Computed values

clinopyroxene ZnCaGe2O6 (001) (7.9 Å thick film) was studied in HSE06, where its average nearest-neighbour interatomic distance equals 1.814 Å, its geometric slab thickness excluding atomic radii equals 6.721 Å and its separation of the closest pair of atoms equals 1.696 Å.
Ga2WNb5 (P-4m2, No. 115) was studied in SevenNet-l3i5 (machine-learned potential), where its B_0 equals 186 GPa.
Ta2Pt4Ni3 (C2/m) was studied in HSE06, where its D(E) averaged from about 0.2 eV below to about 0.2 eV above E_F equals 0.433 states/eV per atom.
Within PET-OMAD-S (machine-learned potential), Nb8Ir (I4/mmm) is found to have an E_f of -0.16 eV per atom.
Within r2SCAN, Na substituting for Al in CuAl2O4 (I41/amd) (1 in 8) (remark: doubtful: it includes the strain energy of another functional's geometry) is found to have a substitution energy E_sub of 6.31 eV.
The (11-20) surface of KCdBiCl6 (P312) (10.4 Å film) was studied in HSE06, where its surface energy per unit area equals 0.17 J m-2.
Within PBEsol, SnPd2Sc (10-10) (P63/mmc, No. 194) (11.6 Å thick film) is found to have a surface energy per unit area of 1.70 J m-2.
Within r²SCAN+rVV10, Pt9CrSc2 (P4/mmm, No. 123) is found to have a D(E) averaged from about 0.4 eV below to about 0.4 eV above E_F of 0.790 states/eV per atom, a spin polarization P close to the Fermi level of 26.49 % and a largest single-site spin moment (m_max) of 3.297 μ_B.
Within HSE12s, Mg2SrP2 (11-20) (P-3m1, No. 164) (10.7 Å thick film) is found to have an ionisation energy of 4.64 eV.
Within SCAN, portlandite CaH2O2 is found to have a calculated largest energy gap near the Fermi level of 4.734 eV and a calculated energy separation between the highest filled and lowest empty states of 4.734 eV.
Within HSE03, a thin film exposing the (010) face of NbZr3Hf (thickness ≈ 14 Å, indices referred to the ordered cell) is found to have a D(E) averaged from about 0.2 eV below to about 0.2 eV above E_F of 1.090 states/eV per atom.
Ag7Cu (I4/mmm) was studied in r2SCAN, where its a-axis lattice constant equals 4.070 Å and its cell parameter along the c axis equals 16.02 Å.
Within HSE06, Gd2SCl4 (001) (C2/c, No. 15) (3.4 Å thick film) is found to have an ionisation energy of 6.43 eV.
RhRb2F6 (11-20) (P-3m1, No. 164) (5.9 Å thick film) was studied in WC, where its largest single-site spin moment (m_max) equals 0.639 μ_B.
Within r2SCAN, a boron-on-silicon substitution (3-fold site) in GeSi2C3 (Cm, No. 8) (substituted fraction x = 1/12) is found to have an a-axis lattice constant of 10.40 Å, a b-axis length of 3.100 Å, a cell parameter along the c axis of 4.556 Å, a doped-site bond distance d_avg, averaged over the 3 nearest neighbours of 1.771 Å and a volume change per atom of -2.321 %.
Within PBEsol, Au2Sb (0001) (P63/mmc, No. 194) (12.8 Å thick film) is found to have a work function φ of 4.76 eV.
Within HSE06, the (100) surface of ramsdellite TiO2 (Pnma) (9.4 Å film) is found to have a calculated minimum direct band gap of 4.523 eV. In experiments on bulk TiO2 (anatase, I41/amd), the smallest direct gap is 3.98 eV (experiment quoted from earlier work).
Ir3Na3Cs6O2Cl16 (P1, No. 1) (two dopants in close proximity) was studied in r2SCAN, where its net spin magnetization integrated over the cell equals 2 μ_B, its largest single-site spin moment (m_max) equals 0.709 μ_B and its energy of the pair relative to the two isolated defects equals -0.415 eV.
A thin film exposing the (0001) face of AuPt2 (parent-cubic {111} orientation, with a thickness of about 14 Å) was studied in HSE06, where its D(E) averaged from about 0.2 eV below to about 0.2 eV above E_F equals 0.707 states/eV per atom.
A zinc-on-gallium substitution in GaRh2CaSi (P4/nmm, No. 129) (substituted fraction x = 1/6) was studied in PBEsol (remark: doubtful: it relaxed to a cell whose proportions differ from the given one's by over 8%), where its D(E) averaged from about 0.4 eV below to about 0.4 eV above E_F equals 0.365 states/eV per atom.
Within HSE06, CoCs3H6 (110) (Fm-3m, No. 225) (6.2 Å thick film) is found to have a surface energy per unit area of 0.23 J m-2.
Within r²SCAN+SOC, V3PtN (C2/m) is found to have a calculated E_gap of 0.00 eV.
CoOsBaO6 (11-20) (P312, No. 149) (7.6 Å thick film) was studied in r2SCAN, where its average nearest-neighbour interatomic distance equals 1.894 Å, its geometric slab thickness excluding atomic radii equals 7.338 Å and its separation of the closest pair of atoms equals 1.686 Å.
Within HISS+SOC, AgPdF4 (001) (P21/c, No. 14) (11.2 Å thick film) is found to have a calculated E_gap of 0.67 eV.
Tl substituting for Hg in Cd3HgSe4 (Pmn21) (1 in 4) was studied in PBEsol, where its substitution energy E_sub equals 0.48 eV.
Within HSE06, a silver-on-copper substitution in Al6Cu2Ru (P-3m1, No. 164) (substituted fraction x = 1/8) is found to have a substitution energy E_sub of 0.35 eV.
Within PBEsol, Ga4Al2P5As (P1, No. 1) is found to have a relative permittivity ε_r (electronic contribution, averaged over directions) of 10.14 and an orientationally averaged refractive index in the long-wavelength limit of 3.185.
A neutral vacancy on the oxygen sublattice (next to 2 Na and 2 Zn) in Zn3NaKO4 (Cm, No. 8) (27-atom supercell, referenced to the pure elements) was studied in SevenNet-0+D3(BJ) (machine-learned potential), where its E_f equals 4.15 eV.
A 2D slab of Sb3AsS6 (Pmc21, No. 26) (2-layer) was studied in SevenNet-l3i5+D3(BJ) (machine-learned potential), where its energy of cleavage equals 0.57 J m-2.
Te substituting for Se (site 2 of 4) in MgCd5Se6 (R3) (1 in 12) was studied in HSE06 (remark: doubtful: it includes the strain energy of another functional's geometry), where its substitution energy E_sub equals 0.48 eV.
Within r2SCAN, Mo2Nb4Si3Ge (Amm2, No. 38) is found to have a mean bond length at the Ge site for 9-fold coordination of 2.642 Å.
A neutral phosphorus-on-cadmium antisite in BaCdP2O7 (barium cadmium pyrophosphate) (P-1, No. 2) (supercell of 44 atoms) was studied in LDA, where its net spin magnetization integrated over the cell equals 1 μ_B and its largest single-site spin moment (m_max) equals 0.703 μ_B.